With DFT-PBE, we obtain for HfSi5N8 [R-3m] an elastic constant C13 of 105.3 GPa, an elastic constant C33 of 484.4 GPa and an elastic constant C44 of 176.2 GPa.

Calculations on Ga7P4As3 [R3] with DFT-PBEsol yield an elastic constant C13 of 36.82 GPa, an elastic constant C33 of 160.8 GPa, an elastic constant C44 of 43.39 GPa, a Poisson's ratio (Hill average) of 0.242, a Vickers hardness (empirical estimate) of 7.363 GPa and a longitudinal speed of sound in a polycrystal of 5.522 km/s.

With DFT-PBE, we obtain for In3PAs2 [P3m1] (remark: doubtful) an elastic constant C13 of 27.92 GPa, an elastic constant C33 of 99.69 GPa and an elastic constant C44 of 22.03 GPa.

Calculations on Al3As2Sb [P3m1] with DFT-PBEsol yield an elastic constant C13 of 34.36 GPa, an elastic constant C33 of 127.1 GPa, an elastic constant C44 of 30.64 GPa, a Poisson's ratio (Hill average) of 0.269, a Vickers hardness (empirical estimate) of 5.288 GPa and a longitudinal speed of sound in a polycrystal of 5.316 km/s.

Calculations on Mo2K3O7I [P6_3/mmc] with DFT-PBEsol yield an elastic constant C13 of 16.26 GPa, an elastic constant C33 of 83.21 GPa, an elastic constant C44 of 4.78 GPa, a Poisson's ratio (Hill average) of 0.351, a longitudinal speed of sound in a polycrystal of 3.187 km/s and a transverse speed of sound in a polycrystal of 1.526 km/s.

With DFT-PBEsol, we obtain for hexagonal tantalum diboride an elastic constant C13 of 209.2 GPa, an elastic constant C33 of 487.1 GPa, an elastic constant C44 of 232.3 GPa, a Poisson's ratio (Hill average) of 0.224, a longitudinal speed of sound in a polycrystal of 6.999 km/s and a transverse speed of sound in a polycrystal of 4.174 km/s.

Calculations on Au3AsS3 [R3c] with DFT-PBEsol yield an elastic constant C13 of 32.64 GPa, an elastic constant C33 of 51.07 GPa, an elastic constant C44 of 13.66 GPa, a Poisson's ratio (Hill average) of 0.357, a longitudinal speed of sound in a polycrystal of 2.420 km/s and a transverse speed of sound in a polycrystal of 1.143 km/s.

With DFT-r2SCAN, we obtain for ZrNbCN [P4/mmm] an elastic constant C13 of 129.9 GPa, an elastic constant C33 of 522.5 GPa, an elastic constant C44 of 147.2 GPa, a Poisson's ratio (Hill average) of 0.239, a longitudinal speed of sound in a polycrystal of 8.366 km/s and a transverse speed of sound in a polycrystal of 4.896 km/s.

Calculations on tungsten monophosphide [I4_1md] with DFT-r2SCAN yield an elastic constant C13 of 173.9 GPa, an elastic constant C33 of 353.0 GPa, an elastic constant C44 of 121.2 GPa, a Poisson's ratio (Hill average) of 0.281, a longitudinal speed of sound in a polycrystal of 5.893 km/s and a transverse speed of sound in a polycrystal of 3.254 km/s.

With DFT-PBEsol, we obtain for NbCrC [P3m1] an elastic constant C13 of 135.7 GPa, an elastic constant C33 of 434.0 GPa, an elastic constant C44 of 88.64 GPa, a Drude plasma energy (mean over directions) of 4.127 eV, a Drude plasma energy (in the basal plane) of 4.063 eV and a Drude plasma energy (along c) of 4.253 eV.

With DFT-PBEsol, we obtain for LiBaTeF [P4/nmm] an elastic constant C13 of 29.65 GPa, an elastic constant C33 of 44.10 GPa, an elastic constant C44 of 29.94 GPa, a Poisson's ratio (Hill average) of 0.256, a longitudinal speed of sound in a polycrystal of 3.684 km/s and a transverse speed of sound in a polycrystal of 2.110 km/s.

Calculations on Cd2Mg2SeTe3 [R3m] with DFT-PBE yield an elastic constant C13 of 24.54 GPa, an elastic constant C33 of 61.51 GPa, an elastic constant C44 of 11.32 GPa, a Poisson's ratio (Hill average) of 0.340, a longitudinal speed of sound in a polycrystal of 3.453 km/s and a transverse speed of sound in a polycrystal of 1.699 km/s.

Calculations on B4 magnesium monoxide with DFT (LDA) yield an elastic constant C13 of 97.87 GPa, an elastic constant C33 of 127.6 GPa, an elastic constant C44 of 62.48 GPa, a Poisson's ratio (Hill average) of 0.328, a longitudinal speed of sound in a polycrystal of 8.023 km/s and a transverse speed of sound in a polycrystal of 4.056 km/s. When MgO (Fm-3m) is measured, the transverse speed of sound is 6.03 km/s (295 K, Voigt-Reuss-Hill average of measured elastic constants). When MgO (rock salt, Fm-3m) is measured, the Poisson's ratio is 0.183 (300 K, Hill average from single-crystal constants, ultrasonic pulse) and the longitudinal speed of sound is 9.708 km/s (298 K, Hill average of single-crystal elastic constants, ultrasonic pulse).

Calculations on Ti3Si3N8 [P-6] with DFT-PBE yield an elastic constant C13 of 109.7 GPa, an elastic constant C33 of 358.6 GPa, an elastic constant C44 of 51.25 GPa, a Poisson's ratio (Hill average) of 0.354, a longitudinal speed of sound in a polycrystal of 8.862 km/s and a transverse speed of sound in a polycrystal of 4.213 km/s.

With DFT-PBE, we obtain for ZnCdSe2 [P3m1] an elastic constant C13 of 30.75 GPa, an elastic constant C33 of 93.74 GPa, an elastic constant C44 of 16.38 GPa, a Poisson's ratio (Hill average) of 0.326, a longitudinal speed of sound in a polycrystal of 3.765 km/s and a transverse speed of sound in a polycrystal of 1.915 km/s.

Calculations on HfWSi [P3m1] with DFT-PBEsol yield an elastic constant C13 of 150.0 GPa, an elastic constant C33 of 260.3 GPa, an elastic constant C44 of 88.88 GPa, a Poisson's ratio (Hill average) of 0.396, a longitudinal speed of sound in a polycrystal of 4.178 km/s and a transverse speed of sound in a polycrystal of 1.736 km/s.

With rVV10, we obtain for Al4TeSeS2 [P3m1] an elastic constant C13 of 11.63 GPa, an elastic constant C33 of 37.14 GPa, an elastic constant C44 of 8.57 GPa and a Poisson's ratio (Hill average) of 0.263.

Calculations on TlKCl2 [P-3m1] with DFT (LDA) yield an elastic constant C13 of 22.53 GPa, an elastic constant C33 of 45.32 GPa and an elastic constant C44 of 17.36 GPa.

With DFT-PBEsol, we obtain for Zn3CdS2Se2 [R3m] an elastic constant C13 of 42.59 GPa, an elastic constant C33 of 121.3 GPa, an elastic constant C44 of 22.08 GPa, a Poisson's ratio (Hill average) of 0.327, a longitudinal speed of sound in a polycrystal of 4.504 km/s and a transverse speed of sound in a polycrystal of 2.283 km/s.

Calculations on HgMgS2 [R3m] with DFT (LDA) yield an elastic constant C13 of 45.21 GPa, an elastic constant C33 of 91.99 GPa and an elastic constant C44 of 14.44 GPa.

With DFT (LDA), we obtain for AlSiGeNbO8 [I-4m2] an elastic constant C13 of 168.6 GPa, an elastic constant C33 of 468.6 GPa, an elastic constant C44 of 51.67 GPa, a Poisson's ratio (Hill average) of 0.360, a longitudinal speed of sound in a polycrystal of 8.306 km/s and a transverse speed of sound in a polycrystal of 3.881 km/s.

With DFT-PBE, we obtain for NbHfN2 [P-6m2] an elastic constant C13 of 143.3 GPa, an elastic constant C33 of 566.5 GPa, an elastic constant C44 of 131.2 GPa, a Poisson's ratio (Hill average) of 0.259, a longitudinal speed of sound in a polycrystal of 6.707 km/s and a transverse speed of sound in a polycrystal of 3.823 km/s.

With DFT-PBE, we obtain for hexagonal close-packed palladium an elastic constant C13 of 119.7 GPa, an elastic constant C33 of 248.7 GPa and an elastic constant C44 of 26.96 GPa.

Calculations on CuAu-I ordered GaInAs2 with DFT (LDA) (remark: doubtful) yield an elastic constant C13 of 52.19 GPa, an elastic constant C33 of 99.92 GPa and an elastic constant C44 of 44.32 GPa.

Calculations on NbTaSi [P3m1] with DFT-PBE yield an elastic constant C13 of 142.8 GPa, an elastic constant C33 of 258.6 GPa, an elastic constant C44 of 77.62 GPa, a Drude plasma energy (mean over directions) of 4.756 eV, a Drude plasma energy (in the basal plane) of 5.037 eV and a resistivity times mean free path, ρλ (in the basal plane) of 12.02 10⁻¹⁶ Ω m².

Calculations on ScKSTe [R3m] with DFT-PBE yield an elastic constant C13 of 20.54 GPa, an elastic constant C33 of 69.89 GPa and an elastic constant C44 of 22.98 GPa.

Calculations on TiSiS4 [P-4m2] with PBE+D3(BJ) yield an elastic constant C13 of 9.39 GPa, an elastic constant C33 of 33.30 GPa, an elastic constant C44 of 10.08 GPa and a Poisson's ratio (Hill average) of 0.265.

Calculations on CdRb4AsP [R3m] with DFT-PBEsol yield an elastic constant C13 of 7.12 GPa, an elastic constant C33 of 35.12 GPa, an elastic constant C44 of 4.67 GPa, a Poisson's ratio (Hill average) of 0.297, a longitudinal speed of sound in a polycrystal of 2.711 km/s and a transverse speed of sound in a polycrystal of 1.457 km/s.

With DFT-PBEsol, we obtain for Mg3Cd3SSe5 [P3m1] an elastic constant C13 of 37.50 GPa, an elastic constant C33 of 77.61 GPa, an elastic constant C44 of 13.18 GPa, a Poisson's ratio (Hill average) of 0.367, a longitudinal speed of sound in a polycrystal of 4.041 km/s and a transverse speed of sound in a polycrystal of 1.849 km/s.

With DFT-PBEsol, we obtain for AlZn2Hf [P4/mmm] (on the lattice of HfZn2Ga) an elastic constant C13 of 73.31 GPa, an elastic constant C33 of 195.9 GPa, an elastic constant C44 of 85.59 GPa, a Poisson's ratio (Hill average) of 0.234, a longitudinal speed of sound in a polycrystal of 5.018 km/s and a transverse speed of sound in a polycrystal of 2.958 km/s.

With DFT-PBEsol, we obtain for Zn2Cd2S3Se [P3m1] an elastic constant C13 of 44.28 GPa, an elastic constant C33 of 122.5 GPa, an elastic constant C44 of 18.74 GPa, a Poisson's ratio (Hill average) of 0.345, a longitudinal speed of sound in a polycrystal of 4.385 km/s and a transverse speed of sound in a polycrystal of 2.132 km/s.

Calculations on CaAsTe3 [R-3] with PBE+D3(BJ) yield an elastic constant C13 of 9.02 GPa, an elastic constant C33 of 11.75 GPa, an elastic constant C44 of 14.37 GPa and a Poisson's ratio (Hill average) of 0.208.